DFT results

When Nb6C2N [P312] is calculated with DFT-HSE06, the D(E) averaged from about 0.4 eV below to about 0.4 eV above EF is 0.291 states/eV per atom, the VRH shear modulus G is 135.7 GPa, the Young's modulus (Voigt–Reuss–Hill average) is 349.3 GPa, the highest phonon frequency at q = 0 for the cell used in the calculation is 668.9 cm-1, the excess enthalpy over a mechanical mixture of P-31m Nb2N and P-31m Nb2C is -14.84 meV atom⁻¹ and the Poisson's ratio (Hill) is 0.287.
When barium silicide [P63/mmc] is calculated with r²SCAN-L, the D(E) averaged from about 0.4 eV below to about 0.4 eV above EF is 0.278 states/eV per atom.
We ran DFT-HSE06 on AlTiB4 [P6/mmm] (superlattice with a 1 + 1 repeat) and found that its D(E) averaged from about 0.4 eV below to about 0.4 eV above EF is 0.201 states/eV per atom.
When ordered Si0.5Ge0.5 [Iba2] is calculated with TPSS, the D(E) averaged from about 0.4 eV below to about 0.4 eV above EF is 0.171 states/eV per atom.
We ran DFT-r2SCAN on CuZnSr3O5 [Imm2] and found that its D(E) averaged from about 0.4 eV below to about 0.4 eV above EF is 0.072 states/eV per atom and its highest phonon frequency at q = 0 for the cell used in the calculation is 535.5 cm-1.
When PbSnNb10 [C2/m] is calculated with WC, the D(E) averaged from about 0.4 eV below to about 0.4 eV above EF is 0.852 states/eV per atom.
When MoV [Cmmm] is calculated with optB86b-vdW, the D(E) averaged from about 0.4 eV below to about 0.4 eV above EF is 0.928 states/eV per atom.
When PtVSi [Pnma] is calculated with DFT-r2SCAN (remark: not the ground state), the D(E) averaged from about 0.4 eV below to about 0.4 eV above EF is 0.502 states/eV per atom, the spin polarization P close to the Fermi level is 24.06 % and the highest spin magnetic moment among all atomic sites is 1.081 Bohr magnetons.
When HgCu2CdBa [F222] is calculated with DFT (LDA), the D(E) averaged from about 0.4 eV below to about 0.4 eV above EF is 0.503 states/eV per atom.
When Ti3MoCuNi [I4/mmm] is calculated with BEEF-vdW, the D(E) averaged from about 0.4 eV below to about 0.4 eV above EF is 1.164 states/eV per atom.
We ran DFT-PBEsol on pyrochlore V2Lu2O7 [Fd-3m] (at 9 GPa) and found that its D(E) averaged from about 0.4 eV below to about 0.4 eV above EF is 0.471 states/eV per atom, its spin polarization P close to the Fermi level is 97.25 % and its highest spin magnetic moment among all atomic sites is 0.848 Bohr magnetons. Experiment gives V2Lu2O7 (Fd-3m) at ambient pressure an ordered moment of 0.97 μB (powder, for V, 5 K, SQUID saturation moment per V).
We ran LDA (VWN) on Hg4SiGe3Te4 [P3m1] (-2.25% isotropic strain within the (0001) plane) and found that its D(E) averaged from about 0.4 eV below to about 0.4 eV above EF is 0.257 states/eV per atom.
We ran BLYP on V2TaHfGe2 [P4mm] and found that its D(E) averaged from about 0.4 eV below to about 0.4 eV above EF is 0.485 states/eV per atom.
When Sn8AuAgIr2 [I4/mmm] is calculated with r²SCAN-L, the D(E) averaged from about 0.4 eV below to about 0.4 eV above EF is 0.439 states/eV per atom.
We ran GAM on PtPdNbTi3 [I4/mmm] and found that its D(E) averaged from about 0.4 eV below to about 0.4 eV above EF is 1.335 states/eV per atom.
When Zr2Co3Al [R-3m] is calculated with vdW-DF-cx, the D(E) averaged from about 0.4 eV below to about 0.4 eV above EF is 1.025 states/eV per atom.
We ran r²SCAN+SOC on V3Mo3Al2C4 [P-3m1] and found that its D(E) averaged from about 0.4 eV below to about 0.4 eV above EF is 0.659 states/eV per atom.
When Zn2Au2YCa [C2/m] is calculated with DFT-r2SCAN, the D(E) averaged from about 0.4 eV below to about 0.4 eV above EF is 0.571 states/eV per atom and the highest phonon frequency at q = 0 for the cell used in the calculation is 191.8 cm-1.
When Ag4ScMg [F-43m] is calculated with r²SCAN-L, the D(E) averaged from about 0.4 eV below to about 0.4 eV above EF is 0.537 states/eV per atom.
We ran rVV10 on ZrSnPt3Se10 [P3m1] (at 3 GPa) and found that its D(E) averaged from about 0.4 eV below to about 0.4 eV above EF is 0.225 states/eV per atom.
When GaInZn2Ag4 [Cmmm] is calculated with SCAN, the D(E) averaged from about 0.4 eV below to about 0.4 eV above EF is 0.275 states/eV per atom.
We ran MS-PBEl on Sr2CaNi3Si6 [C2/m] and found that its D(E) averaged from about 0.4 eV below to about 0.4 eV above EF is 0.330 states/eV per atom.
We ran r²SCAN+D3(BJ)-ATM on Cu2GeSeTe2 [Cm] and found that its D(E) averaged from about 0.4 eV below to about 0.4 eV above EF is 0.257 states/eV per atom.
We ran DFT (LDA) on W3Mn3Si2 [R32] and found that its D(E) averaged from about 0.4 eV below to about 0.4 eV above EF is 0.850 states/eV per atom.